Simulation summary

Within revPBE+D3, zinc-blende InAs [F$\bar{4}$3m] (remark: without LO-TO splitting) is found to have a top optical phonon of 213 cm-1. Measurements on it find a highest zone-centre phonon of 217 cm⁻¹ (at room temperature, by Raman scattering).